Relaxed structures from a DFT study of Ga on Cd's site in CdTe (F-43m)

They can include metastable forms and reference structures, such as a clean host or a free molecule. Learned potentials proposed many of the starting structures, and made any amorphous part.

A periodic cell (Cd26GaTe27, charge +1), relaxed in r2SCAN+rVV10 with forces of up to 0.14 eV/Å left:
54
Lattice="9.7754 0 -9.7754 0 9.7754 -9.7754 9.7754 9.7754 0" pbc="T T T"
Te 11.322 11.324 -17.998
Te 17.996 17.988 -17.997
Te 14.669 14.661 -17.927
Te 14.667 11.394 -14.661
Te 11.404 14.653 -14.666
Te 17.926 14.657 -14.664
Te 14.664 17.921 -14.665
Te 11.402 8.151 -14.646
Te 8.15 11.394 -14.65
Cd 6.515 6.519 -13.034
Cd 9.777 9.784 -13.009
Cd 13.036 13.036 -13.031
Te 11.393 4.899 -11.397
Te 8.134 8.141 -11.413
Te 14.647 8.147 -11.4
Te 4.897 11.399 -11.39
Te 11.406 11.408 -11.405
Te 8.154 14.648 -11.403
Te 14.653 14.663 -11.401
Te 17.996 11.319 -11.332
Te 11.336 17.994 -11.328
Cd 9.773 6.554 -9.775
Cd 6.536 9.782 -9.772
Cd 13.012 9.783 -9.772
Cd 9.775 13.026 -9.771
Ga 9.775 19.547 -9.775
Cd 6.514 3.267 -9.749
Cd 3.261 6.528 -9.73
Te 8.149 4.896 -8.159
Te 14.651 11.396 -8.158
Te 11.409 8.137 -8.139
Te 4.9 8.152 -8.143
Te 8.145 11.402 -8.141
Te 11.398 14.649 -8.148
Cd 6.514 0.042 -6.517
Cd 3.263 3.265 -6.516
Cd 9.73 3.27 -6.514
Cd 0.038 6.526 -6.507
Cd 6.516 6.515 -6.511
Cd 13.038 6.522 -6.517
Cd 3.257 9.753 -6.513
Cd 9.773 9.776 -6.53
Cd 6.521 13.038 -6.518
Te 4.888 4.878 -4.888
Te 8.154 8.137 -4.895
Te 11.399 11.394 -4.903
Cd 3.269 0.048 -3.262
Cd 0.041 3.264 -3.26
Cd 6.514 3.264 -3.257
Cd 3.264 6.514 -3.26
Cd 9.761 6.517 -3.256
Cd 6.516 9.739 -3.259
Cd 3.254 3.274 -0.03
Cd 6.519 6.524 -0.038

A periodic cell (Cd26GaTe27, charge -1), relaxed in r2SCAN+rVV10 with forces of up to 0.10 eV/Å left:
54
Lattice="9.7754 0 -9.7754 0 9.7754 -9.7754 9.7754 9.7754 0" pbc="T T T"
Cd 16.268 16.317 -19.452
Te 11.228 11.255 -18.133
Te 14.611 14.588 -17.951
Te 17.737 17.892 -17.689
Cd 12.944 9.85 -16.408
Cd 16.278 13.035 -16.293
Cd 13.043 16.257 -16.307
Cd 9.72 6.531 -16.24
Te 11.402 8.18 -14.678
Te 14.646 11.348 -14.706
Te 8.14 11.46 -14.652
Te 11.389 14.588 -14.736
Te 14.651 17.869 -14.664
Te 17.915 14.614 -14.641
Cd 13.053 13.031 -13.081
Cd 9.883 16.311 -13.073
Cd 9.773 3.265 -12.988
Cd 13.055 6.607 -13.018
Cd 9.772 9.817 -13.047
Cd 16.352 9.875 -12.988
Cd 16.3 16.285 -13.04
Te 11.667 17.867 -11.596
Te 11.418 4.931 -11.412
Te 8.146 8.157 -11.422
Te 14.703 8.19 -11.376
Te 11.411 11.427 -11.407
Te 4.929 11.469 -11.419
Te 14.707 14.599 -11.43
Te 8.19 14.77 -11.375
Te 18.022 11.396 -11.326
Ga 9.661 19.063 -9.919
Cd 12.941 3.197 -9.776
Cd 6.579 3.258 -9.79
Cd 3.345 6.507 -9.832
Cd 9.783 6.557 -9.771
Cd 6.525 9.812 -9.792
Cd 13.055 9.825 -9.758
Cd 9.796 13.091 -9.776
Te 4.898 8.172 -8.162
Te 8.171 11.422 -8.155
Te 11.401 14.753 -8.163
Te 8.152 4.922 -8.139
Te 11.427 8.161 -8.137
Te 14.662 11.466 -8.129
Cd 9.802 3.187 -6.629
Cd 3.257 3.36 -6.536
Cd 6.548 6.597 -6.502
Cd 9.815 9.821 -6.501
Cd 6.419 0.063 -6.409
Te 4.904 4.953 -4.879
Te 8.19 8.186 -4.858
Te 11.436 11.468 -4.896
Cd 3.369 0.082 -3.341
Cd 6.574 3.371 -3.231

A periodic cell (Cd26GaTe27, net moment 1 μB), relaxed in r2SCAN+rVV10:
54
Lattice="9.7754 0 -9.7754 0 9.7754 -9.7754 9.7754 9.7754 0" pbc="T T T"
Te 11.329 11.343 -18.014
Te 14.643 14.627 -17.938
Te 17.904 17.943 -17.901
Cd 9.757 6.526 -16.274
Cd 16.287 13.034 -16.294
Te 11.391 8.164 -14.668
Te 8.133 11.419 -14.665
Te 14.662 11.367 -14.686
Te 11.402 14.629 -14.701
Te 17.92 14.638 -14.657
Te 14.665 17.884 -14.674
Cd 13.051 13.034 -13.067
Cd 9.819 16.301 -13.056
Cd 6.528 6.516 -13.036
Cd 13.041 6.57 -13.029
Cd 9.777 9.82 -13.034
Te 11.406 4.916 -11.408
Te 8.148 8.158 -11.424
Te 14.674 8.171 -11.389
Te 4.904 11.417 -11.428
Te 11.413 11.426 -11.409
Te 17.99 11.379 -11.356
Te 14.684 14.633 -11.423
Te 8.166 14.701 -11.399
Te 11.445 17.941 -11.429
Cd 6.543 3.263 -9.769
Cd 3.293 6.518 -9.807
Cd 16.278 6.525 -9.751
Cd 9.781 6.564 -9.778
Cd 6.54 9.813 -9.792
Cd 13.042 9.821 -9.766
Cd 9.793 13.073 -9.774
Ga 9.757 19.443 -9.807
Te 8.152 4.913 -8.158
Te 4.903 8.159 -8.178
Te 8.164 11.421 -8.154
Te 11.412 14.702 -8.152
Te 11.423 8.159 -8.147
Te 14.671 11.428 -8.133
Cd 9.755 3.244 -6.557
Cd 3.234 9.771 -6.565
Cd 6.49 0.011 -6.49
Cd 3.272 3.317 -6.517
Cd 13.035 6.505 -6.533
Cd 6.534 6.568 -6.519
Cd 9.805 9.815 -6.522
Te 4.9 4.931 -4.886
Te 8.181 8.166 -4.89
Te 11.435 11.425 -4.894
Cd 3.301 0.01 -3.294
Cd 0.029 3.268 -3.253
Cd 6.534 3.317 -3.252
Cd 6.549 9.793 -3.245
Cd 3.235 3.244 -0.035

A periodic cell (Cd26GaTe27, charge -1), relaxed in r2SCAN+rVV10:
54
Lattice="9.7754 0 -9.7754 0 9.7754 -9.7754 9.7754 9.7754 0" pbc="T T T"
Cd 12.883 12.895 -19.459
Cd 16.24 16.263 -19.414
Te 11.128 11.143 -18.203
Te 14.584 14.566 -17.917
Te 17.878 17.938 -17.849
Cd 9.878 12.896 -16.451
Cd 12.89 9.899 -16.443
Cd 9.752 6.557 -16.259
Cd 16.284 13.043 -16.263
Cd 13.065 16.299 -16.273
Cd 6.535 9.812 -16.22
Te 11.421 14.569 -14.75
Te 11.429 8.178 -14.667
Te 14.615 11.364 -14.718
Te 8.184 11.459 -14.642
Te 17.937 14.637 -14.638
Te 14.693 17.912 -14.637
Cd 9.925 16.268 -13.095
Cd 9.79 3.271 -12.974
Cd 6.547 6.511 -13.01
Cd 13.065 6.59 -12.999
Cd 3.332 9.807 -13.017
Cd 9.794 9.802 -13.031
Cd 16.325 9.926 -13.011
Cd 13.071 13.043 -13.046
Cd 6.568 13.103 -12.987
Te 11.449 4.903 -11.38
Te 8.167 8.156 -11.391
Te 14.719 8.185 -11.362
Te 11.428 11.422 -11.388
Te 4.917 11.454 -11.374
Te 14.694 14.639 -11.393
Te 8.192 14.736 -11.369
Te 11.484 17.931 -11.445
Te 18.023 11.398 -11.298
Cd 6.573 3.275 -9.756
Cd 9.796 6.522 -9.76
Cd 3.303 6.555 -9.796
Cd 6.528 9.801 -9.76
Cd 9.801 13.075 -9.757
Cd 13.067 9.814 -9.743
Te 8.177 4.903 -8.103
Te 4.895 8.178 -8.122
Te 11.43 8.156 -8.129
Te 8.171 11.424 -8.128
Te 14.688 11.437 -8.105
Te 11.42 14.716 -8.134
Cd 3.275 3.326 -6.501
Cd 6.558 6.587 -6.485
Cd 9.818 9.815 -6.491
Te 4.919 4.934 -4.859
Te 11.448 11.436 -4.861
Te 8.2 8.185 -4.838
Ga 8.637 8.542 -1.13

A periodic cell (Cd63GaTe64, charge -1), relaxed in r2SCAN+rVV10:
128
Lattice="-13.0339 0 13.0339 0 13.0339 13.0339 -13.0339 13.0339 0" pbc="T T T"
Cd -9.789 6.55 3.247
Cd -6.514 3.274 3.257
Cd -16.296 13.039 3.292
Te -4.89 4.903 4.895
Te -8.146 8.159 4.888
Te -11.399 11.42 4.863
Te -14.653 14.69 4.878
Cd -6.519 0.006 6.519
Cd -9.781 3.273 6.525
Cd -3.249 3.268 6.511
Cd -6.512 6.546 6.524
Cd -9.792 9.802 6.5
Cd -13.044 13.032 6.485
Cd -6.562 13.028 6.474
Te -8.141 4.902 8.146
Te -11.404 8.148 8.141
Te -14.669 11.403 8.139
Te -17.924 14.674 8.144
Te -11.411 14.653 8.14
Te -4.876 8.163 8.158
Te -8.149 11.398 8.152
Te -14.665 17.928 8.151
Cd -13.042 3.253 9.807
Cd -6.524 3.267 9.786
Cd -9.782 6.521 9.785
Cd -13.042 9.773 9.769
Cd -6.498 9.803 9.8
Cd -22.78 13.035 9.777
Cd -16.301 13.034 9.768
Cd -9.775 13.041 9.774
Cd -13.03 16.296 9.769
Cd -6.52 16.29 9.772
Cd -16.27 19.579 9.797
Te -11.384 4.878 11.416
Te -14.666 8.138 11.404
Te -8.141 8.15 11.405
Te -17.929 11.402 11.4
Te -11.406 11.399 11.403
Te -4.862 11.417 11.421
Te -21.189 14.689 11.415
Te -14.668 14.663 11.4
Te -8.145 14.661 11.415
Te -17.916 17.928 11.402
Te -11.409 17.927 11.408
Te -14.657 21.218 11.41
Ga -1.16 11.815 11.88
Cd -16.265 3.253 13.03
Cd -6.59 6.446 13.036
Cd -19.543 6.513 13.03
Cd -13.042 6.489 13.029
Cd -16.299 9.773 13.028
Cd -9.776 9.773 13.039
Cd -19.582 13.031 13.025
Cd -13.038 13.035 13.031
Cd -6.499 13.037 13.043
Cd -16.299 16.296 13.038
Cd -9.775 16.303 13.034
Cd -13.04 19.582 13.028
Cd -22.976 16.135 13.123
Cd -16.341 22.779 13.149
Te -24.719 14.385 14.382
Te -21.256 17.835 14.633
Te -14.652 4.877 14.686
Te -17.925 8.148 14.667
Te -11.409 8.135 14.658
Te -21.203 11.419 14.67
Te -14.664 11.399 14.663
Te -8.148 11.409 14.668
Te -17.927 14.653 14.657
Te -11.408 14.666 14.662
Te -4.885 14.672 14.677
Te -14.66 17.927 14.659
Te -8.152 17.932 14.668
Te -17.994 21.104 14.68
Te -11.411 21.206 14.658
Te -14.676 24.464 14.701
Cd -22.97 13.137 16.131
Cd -25.975 16.136 16.126
Cd -16.283 6.519 16.289
Cd -19.567 9.802 16.279
Cd -13.027 9.773 16.293
Cd -6.533 9.769 16.302
Cd -16.294 13.041 16.294
Cd -9.772 13.045 16.296
Cd -19.595 16.267 16.282
Cd -13.036 16.304 16.294
Cd -22.824 19.508 16.275
Cd -16.306 19.531 16.305
Cd -13.068 22.828 16.298
Te -24.466 17.837 17.845
Te -14.663 8.15 17.927
Te -17.915 11.4 17.921
Te -11.399 11.409 17.922
Te -21.244 14.609 17.858
Te -14.654 14.661 17.924
Te -8.146 14.676 17.925
Te -17.947 17.887 17.91
Te -11.4 17.932 17.918
Te -21.195 21.145 17.905
Te -14.676 21.159 17.927
Te -17.939 24.428 17.931
Cd -13.03 6.446 19.477
Cd -9.765 9.768 19.535
Cd -22.819 16.267 19.507
Cd -16.297 16.291 19.549
Cd -19.559 19.534 19.543
Cd -16.268 9.803 19.572
Cd -13.024 13.038 19.57
Cd -13.042 19.546 19.559
Cd -16.301 22.801 19.55
Te -17.96 14.653 21.143
Te -24.421 21.105 21.109
Te -14.646 11.418 21.206
Te -11.393 14.671 21.188
Te -21.19 17.887 21.156
Te -14.664 17.904 21.181
Te -17.927 21.157 21.175
Te -21.172 24.427 21.165
Cd -16.277 13.152 22.824
Cd -22.796 19.531 22.797
Cd -16.294 19.536 22.81
Cd -25.95 22.782 22.762
Cd -19.552 22.801 22.803
Te -17.922 17.906 24.44
Te -21.175 21.159 24.428
Te -24.405 24.465 24.434
Te -14.588 14.662 24.517
Cd -22.804 22.828 26.036

A periodic cell (Cd63GaTe64, charge +1), relaxed in r2SCAN+rVV10:
128
Lattice="-13.0339 0 13.0339 0 13.0339 13.0339 -13.0339 13.0339 0" pbc="T T T"
Ga 0 0 0
Cd -3.253 3.255 0.03
Cd -9.783 9.787 0.039
Cd -3.253 0.038 3.25
Cd -6.526 3.266 3.264
Cd -0.041 3.256 3.252
Cd -9.77 6.51 3.264
Cd -3.268 6.524 3.265
Cd -12.999 9.785 3.255
Cd -6.51 9.768 3.269
Cd -9.784 13.004 3.252
Te -4.889 4.885 4.888
Te -8.146 8.141 4.889
Te -11.407 11.411 4.904
Te -14.661 14.66 4.903
Cd -9.768 3.266 6.507
Cd -3.267 3.266 6.526
Cd -6.516 6.514 6.518
Cd -16.292 9.778 6.519
Cd -9.768 9.768 6.524
Cd -3.264 9.765 6.513
Cd -13.034 13.036 6.545
Cd -6.517 13.037 6.518
Cd -9.777 16.293 6.517
Cd -13.03 19.551 6.518
Te -8.146 4.886 8.146
Te -11.411 8.146 8.144
Te -4.888 8.141 8.148
Te -8.147 11.41 8.147
Te -17.924 14.657 8.146
Te -14.657 17.921 8.146
Te -14.669 11.402 8.152
Te -11.4 14.668 8.152
Cd -9.778 0.04 9.78
Cd -12.998 3.255 9.78
Cd -6.509 3.266 9.771
Cd -16.292 6.52 9.775
Cd -9.768 6.525 9.767
Cd -3.263 6.509 9.77
Cd -19.551 9.778 9.778
Cd -13.032 9.779 9.777
Cd -6.524 9.768 9.768
Cd -0.027 9.783 9.784
Cd -16.291 13.039 9.779
Cd -9.78 13.03 9.779
Cd -3.251 12.997 9.782
Cd -13.037 16.29 9.78
Cd -6.518 16.291 9.775
Cd -9.775 19.55 9.778
Te -11.411 4.906 11.409
Te -8.145 8.144 11.41
Te -14.671 8.154 11.4
Te -17.916 11.401 11.402
Te -11.408 11.404 11.406
Te -4.903 11.408 11.409
Te -21.167 14.662 11.413
Te -14.662 14.662 11.408
Te -8.153 14.668 11.4
Te -17.921 17.923 11.412
Te -11.401 17.917 11.402
Te -14.658 21.168 11.408
Cd -9.785 3.258 13.001
Cd -13.036 6.55 13.034
Cd -16.293 9.778 13.039
Cd -9.778 9.778 13.029
Cd -3.25 9.784 12.998
Cd -19.525 13.036 13.036
Cd -13.035 13.033 13.035
Cd -6.545 13.035 13.033
Cd -16.289 16.291 13.033
Cd -9.78 16.29 13.037
Cd -13.034 19.528 13.034
Cd -19.549 19.552 13.038
Te -24.533 14.575 14.573
Te -14.571 24.53 14.573
Te -14.661 4.905 14.656
Te -17.926 8.144 14.658
Te -11.4 8.153 14.668
Te -21.165 11.41 14.663
Te -14.663 11.402 14.663
Te -8.153 11.4 14.666
Te -17.916 14.668 14.67
Te -11.407 14.66 14.662
Te -4.902 14.661 14.656
Te -21.197 17.906 14.657
Te -14.665 17.918 14.668
Te -8.147 17.923 14.657
Te -17.902 21.199 14.656
Te -11.409 21.168 14.661
Cd -9.777 6.519 16.292
Cd -13.038 9.777 16.292
Cd -6.518 9.777 16.289
Cd -16.291 13.028 16.291
Cd -9.779 13.036 16.291
Cd -19.55 16.294 16.293
Cd -13.032 16.289 16.29
Cd -16.291 19.552 16.291
Te -14.659 8.142 17.923
Te -17.921 11.407 17.927
Te -11.401 11.398 17.917
Te -21.196 14.657 17.905
Te -14.669 14.666 17.916
Te -8.145 14.657 17.922
Te -24.447 17.903 17.902
Te -17.918 17.922 17.923
Te -11.411 17.922 17.922
Te -21.178 21.18 17.922
Te -14.657 21.198 17.905
Te -17.902 24.444 17.902
Cd -9.775 9.777 19.55
Cd -13.035 13.033 19.525
Cd -13.038 19.552 19.549
Cd -19.55 26.063 19.549
Cd -16.291 16.291 19.552
Cd -19.55 19.55 19.55
Te -14.657 11.406 21.167
Te -17.903 14.655 21.199
Te -11.408 14.66 21.164
Te -21.179 17.921 21.179
Te -14.657 17.906 21.197
Te -24.442 21.197 21.197
Te -17.924 21.182 21.18
Te -21.197 24.445 21.197
Te -17.907 17.907 24.443
Te -21.201 21.201 24.447
Te -14.571 14.571 24.529
Te -24.526 24.533 24.53
Cd -19.554 19.552 26.063

A periodic cell (Cd63GaTe64, charge -1), relaxed in r2SCAN+rVV10:
128
Lattice="-13.0339 0 13.0339 0 13.0339 13.0339 -13.0339 13.0339 0" pbc="T T T"
Cd -6.51 3.259 3.252
Cd -9.781 6.534 3.252
Cd -13.044 9.789 3.266
Cd -16.276 13.024 3.26
Te -4.891 4.896 4.891
Te -8.146 8.154 4.889
Te -11.386 11.417 4.872
Te -14.653 14.686 4.871
Cd -9.782 3.259 6.523
Cd -6.514 6.528 6.521
Cd -0.012 6.458 6.46
Cd -9.784 9.785 6.508
Cd -13.045 13.023 6.486
Cd -6.564 13.013 6.471
Cd -16.286 16.289 6.509
Cd -9.785 16.274 6.492
Te -8.146 4.898 8.144
Te -11.408 8.146 8.137
Te -14.668 11.402 8.138
Te -17.927 14.668 8.142
Te -11.415 14.654 8.137
Te -4.884 8.158 8.152
Te -8.151 11.399 8.153
Te -14.67 17.926 8.152
Cd -13.038 3.264 9.795
Cd -6.525 3.257 9.781
Cd -9.782 6.518 9.78
Cd -13.04 9.767 9.769
Cd -6.499 9.795 9.791
Cd -22.809 13.027 9.793
Cd -16.299 13.029 9.769
Cd -9.781 13.036 9.775
Cd -13.031 16.288 9.771
Cd -6.522 16.282 9.771
Cd -9.775 19.535 9.766
Cd -16.276 19.573 9.791
Te -11.378 4.876 11.418
Te -14.666 8.14 11.403
Te -8.147 8.158 11.399
Te -17.93 11.402 11.401
Te -11.409 11.4 11.402
Te -4.862 11.412 11.413
Te -21.196 14.688 11.416
Te -14.668 14.662 11.4
Te -8.152 14.662 11.411
Te -17.916 17.927 11.398
Te -11.414 17.925 11.406
Te -14.659 21.218 11.41
Ga -1.201 11.833 11.834
Cd -16.271 3.261 13.029
Cd -13.042 6.483 13.025
Cd -6.576 6.459 13.02
Cd -22.804 9.79 13.026
Cd -16.298 9.768 13.03
Cd -9.78 9.771 13.04
Cd -19.583 13.023 13.023
Cd -13.038 13.028 13.031
Cd -6.507 13.023 13.028
Cd -16.296 16.289 13.037
Cd -9.778 16.298 13.034
Cd -6.518 19.545 13.028
Cd -13.045 19.57 13.023
Cd -22.949 16.149 13.143
Cd -16.302 22.8 13.159
Te -24.682 14.405 14.422
Te -21.239 17.862 14.644
Te -14.65 4.877 14.688
Te -17.931 8.146 14.663
Te -11.412 8.136 14.656
Te -21.197 11.418 14.684
Te -14.665 11.399 14.662
Te -8.151 11.408 14.664
Te -17.93 14.654 14.653
Te -11.411 14.667 14.66
Te -4.885 14.664 14.661
Te -14.663 17.926 14.656
Te -8.151 17.928 14.666
Te -17.981 21.122 14.665
Te -11.409 21.192 14.661
Te -14.608 24.49 14.678
Cd -22.94 13.134 16.163
Cd -25.962 16.149 16.154
Cd -16.286 6.515 16.288
Cd -19.559 9.786 16.287
Cd -13.026 9.769 16.291
Cd -6.528 9.761 16.291
Cd -16.293 13.035 16.288
Cd -9.776 13.041 16.293
Cd -19.576 16.274 16.284
Cd -13.037 16.298 16.293
Cd -22.818 19.523 16.284
Cd -16.305 19.536 16.293
Te -14.668 8.155 17.923
Te -17.914 11.399 17.92
Te -11.405 11.41 17.919
Te -21.229 14.633 17.873
Te -14.659 14.66 17.918
Te -8.146 14.672 17.921
Te -24.46 17.86 17.863
Te -17.934 17.899 17.912
Te -11.402 17.929 17.917
Te -21.19 21.159 17.913
Te -14.67 21.169 17.914
Te -17.932 24.431 17.913
Cd -9.778 9.761 19.542
Cd -6.522 13.026 19.549
Cd -16.298 16.28 19.548
Cd -19.556 19.531 19.546
Cd -13.043 19.545 19.548
Cd -16.297 22.799 19.543
Cd -16.276 9.793 19.57
Cd -13.042 13.022 19.564
Te -17.973 14.661 21.13
Te -24.436 21.121 21.124
Te -14.656 11.41 21.208
Te -11.409 14.667 21.183
Te -21.192 17.9 21.168
Te -14.666 17.915 21.173
Te -17.927 21.168 21.175
Te -21.19 24.432 21.175
Cd -16.293 13.145 22.81
Cd -16.294 19.537 22.808
Cd -25.943 22.8 22.802
Cd -19.559 22.798 22.806
Te -17.929 17.914 24.436
Te -21.188 21.169 24.436
Te -14.613 14.684 24.487
Te -24.425 24.492 24.496

A periodic cell (Cd63GaTe64, net moment 1 μB), relaxed in r2SCAN+rVV10:
128
Lattice="-13.0339 0 13.0339 0 13.0339 13.0339 -13.0339 13.0339 0" pbc="T T T"
Cd -3.247 3.241 0.003
Cd -0.017 3.228 3.227
Cd -9.804 13.019 3.225
Cd -6.52 3.273 3.261
Cd -9.777 6.53 3.256
Te -4.89 4.898 4.889
Te -8.146 8.156 4.885
Te -11.418 11.406 4.886
Te -14.676 14.664 4.89
Cd -9.768 3.27 6.511
Cd -3.263 3.271 6.521
Cd -6.514 6.536 6.519
Cd -9.781 9.783 6.513
Cd -13.044 13.037 6.517
Cd -6.522 13.033 6.509
Cd -9.781 16.273 6.499
Cd -13.03 19.531 6.5
Te -8.143 4.897 8.143
Te -11.407 8.147 8.14
Te -4.883 8.159 8.149
Te -14.67 11.4 8.143
Te -8.149 11.403 8.145
Te -17.925 14.665 8.141
Te -11.412 14.659 8.146
Te -14.664 17.926 8.149
Cd -13.026 3.245 9.783
Cd -6.511 3.27 9.77
Cd -9.773 6.526 9.772
Cd -3.252 6.533 9.781
Cd -13.035 9.775 9.771
Cd -6.514 9.786 9.78
Cd -16.296 13.035 9.77
Cd -9.778 13.033 9.774
Cd -3.241 13.031 9.788
Cd -13.037 16.293 9.775
Cd -6.513 16.278 9.771
Cd -9.77 19.53 9.765
Te -11.408 4.896 11.398
Te -14.668 8.144 11.397
Te -8.141 8.148 11.405
Te -17.922 11.399 11.396
Te -11.406 11.4 11.402
Te -4.886 11.41 11.413
Te -21.176 14.663 11.393
Te -14.665 14.658 11.401
Te -8.148 14.658 11.407
Te -17.917 17.926 11.403
Te -11.409 17.921 11.406
Te -14.657 21.196 11.41
Cd -9.806 3.229 13.016
Cd -13.037 6.525 13.03
Cd -16.293 9.775 13.03
Cd -9.775 9.775 13.033
Cd -19.546 13.036 13.024
Cd -13.035 13.031 13.031
Cd -6.518 13.038 13.042
Cd -16.29 16.293 13.031
Cd -9.776 16.293 13.034
Cd -19.568 19.532 13.035
Cd -6.507 19.537 13.03
Cd -13.031 19.558 13.035
Cd -16.31 22.798 13.047
Ga -13.05 25.994 13.015
Te -21.177 11.403 14.648
Te -24.5 14.598 14.6
Te -21.2 17.888 14.648
Te -14.667 4.893 14.655
Te -17.924 8.145 14.657
Te -11.402 8.142 14.663
Te -14.663 11.399 14.661
Te -8.146 11.4 14.666
Te -17.918 14.66 14.657
Te -11.405 14.659 14.66
Te -4.891 14.667 14.672
Te -14.659 17.921 14.659
Te -8.151 17.926 14.663
Te -17.934 21.159 14.667
Te -11.407 21.194 14.66
Te -14.671 24.446 14.665
Cd -16.293 6.524 16.292
Cd -19.548 9.782 16.287
Cd -13.032 9.774 16.291
Cd -16.289 13.034 16.29
Cd -9.774 13.035 16.291
Cd -3.285 13.03 16.314
Cd -19.564 16.275 16.286
Cd -13.031 16.293 16.29
Cd -22.82 19.524 16.28
Cd -16.3 19.532 16.295
Cd -19.564 22.792 16.293
Cd -13.05 22.8 16.304
Te -14.659 8.146 17.923
Te -17.916 11.404 17.92
Te -11.399 11.4 17.92
Te -21.2 14.636 17.899
Te -14.657 14.66 17.919
Te -8.144 14.667 17.917
Te -24.453 17.887 17.899
Te -17.928 17.898 17.918
Te -11.402 17.926 17.917
Te -21.188 21.149 17.913
Te -14.673 21.161 17.926
Te -17.935 24.416 17.929
Cd -13.023 13.038 19.548
Cd -6.519 13.035 19.547
Cd -19.553 19.531 19.547
Cd -22.807 22.792 19.538
Cd -16.283 9.783 19.553
Cd -16.294 16.279 19.553
Cd -13.037 19.539 19.558
Cd -16.296 22.795 19.557
Te -14.649 11.408 21.18
Te -17.916 14.643 21.184
Te -11.393 14.666 21.176
Te -21.183 17.894 21.17
Te -14.66 17.9 21.184
Te -24.432 21.159 21.168
Te -17.922 21.156 21.178
Te -21.17 24.416 21.166
Cd -16.289 19.533 22.811
Cd -26.05 22.797 22.793
Cd -19.542 22.795 22.805
Cd -22.785 26.063 22.784
Te -17.915 17.899 24.439
Te -21.172 21.16 24.427
Te -24.43 24.443 24.432
Te -14.621 14.624 24.476
Cd -22.793 22.795 26.052

A periodic cell (Cd26GaTe27, charge +1), relaxed in HSE06:
54
Lattice="9.7754 0 -9.7754 0 9.7754 -9.7754 9.7754 9.7754 0" pbc="T T T"
Te 11.309 11.309 -18.012
Te 18.013 18.005 -18.014
Te 14.667 14.659 -17.928
Te 11.403 8.148 -14.653
Te 8.15 11.396 -14.656
Te 14.666 11.394 -14.662
Te 11.402 14.655 -14.665
Te 17.927 14.658 -14.663
Te 14.663 17.924 -14.664
Cd 6.517 6.523 -13.034
Cd 9.776 9.783 -13.014
Cd 13.034 13.036 -13.029
Te 11.396 4.892 -11.399
Te 8.139 8.142 -11.408
Te 14.654 8.145 -11.402
Te 4.893 11.4 -11.394
Te 11.404 11.403 -11.404
Te 8.152 14.651 -11.403
Te 14.658 14.662 -11.399
Te 18.012 11.304 -11.317
Te 11.316 18.008 -11.313
Cd 6.518 3.263 -9.751
Cd 9.773 6.548 -9.775
Ga 0 9.773 -9.775
Cd 6.533 9.782 -9.771
Cd 13.016 9.781 -9.773
Cd 9.775 13.028 -9.771
Cd 3.257 6.529 -9.738
Te 8.147 4.891 -8.156
Te 14.656 11.396 -8.155
Te 4.895 8.148 -8.143
Te 11.406 8.139 -8.143
Te 8.146 11.4 -8.144
Te 11.4 14.653 -8.147
Cd 6.518 0.039 -6.519
Cd 3.263 3.267 -6.514
Cd 9.738 3.267 -6.516
Cd 0.032 6.527 -6.513
Cd 6.514 6.515 -6.509
Cd 13.038 6.524 -6.518
Cd 3.254 9.758 -6.517
Cd 9.773 9.777 -6.528
Cd 6.523 13.038 -6.519
Te 4.887 4.878 -4.887
Te 8.151 8.139 -4.891
Te 11.399 11.395 -4.896
Cd 3.265 0.043 -3.257
Cd 0.034 3.262 -3.257
Cd 6.514 3.267 -3.258
Cd 3.264 6.515 -3.262
Cd 9.758 6.522 -3.253
Cd 6.521 9.747 -3.255
Cd 3.254 3.269 -0.026
Cd 6.523 6.526 -0.032

A periodic cell (Cd26GaTe27, charge -1), relaxed in HSE06:
54
Lattice="9.7754 0 -9.7754 0 9.7754 -9.7754 9.7754 9.7754 0" pbc="T T T"
Cd 12.883 12.895 -19.459
Cd 16.24 16.263 -19.414
Te 11.128 11.143 -18.203
Te 14.584 14.566 -17.917
Te 17.878 17.938 -17.849
Cd 9.878 12.896 -16.451
Cd 12.89 9.899 -16.443
Cd 9.752 6.557 -16.259
Cd 16.284 13.043 -16.263
Cd 13.065 16.299 -16.273
Cd 6.535 9.812 -16.22
Te 11.421 14.569 -14.75
Te 11.429 8.178 -14.667
Te 14.615 11.364 -14.718
Te 8.184 11.459 -14.642
Te 17.937 14.637 -14.638
Te 14.693 17.912 -14.637
Cd 9.925 16.268 -13.095
Cd 9.79 3.271 -12.974
Cd 6.547 6.511 -13.01
Cd 13.065 6.59 -12.999
Cd 3.332 9.807 -13.017
Cd 9.794 9.802 -13.031
Cd 16.325 9.926 -13.011
Cd 13.071 13.043 -13.046
Cd 6.568 13.103 -12.987
Te 11.449 4.903 -11.38
Te 8.167 8.156 -11.391
Te 14.719 8.185 -11.362
Te 11.428 11.422 -11.388
Te 4.917 11.454 -11.374
Te 14.694 14.639 -11.393
Te 8.192 14.736 -11.369
Te 11.484 17.931 -11.445
Te 18.023 11.398 -11.298
Cd 6.573 3.275 -9.756
Cd 9.796 6.522 -9.76
Cd 3.303 6.555 -9.796
Cd 6.528 9.801 -9.76
Cd 9.801 13.075 -9.757
Cd 13.067 9.814 -9.743
Te 8.177 4.903 -8.103
Te 4.895 8.178 -8.122
Te 11.43 8.156 -8.129
Te 8.171 11.424 -8.128
Te 14.688 11.437 -8.105
Te 11.42 14.716 -8.134
Cd 3.275 3.326 -6.501
Cd 6.558 6.587 -6.485
Cd 9.818 9.815 -6.491
Te 4.919 4.934 -4.859
Te 11.448 11.436 -4.861
Te 8.2 8.185 -4.838
Ga 8.637 8.542 -1.13
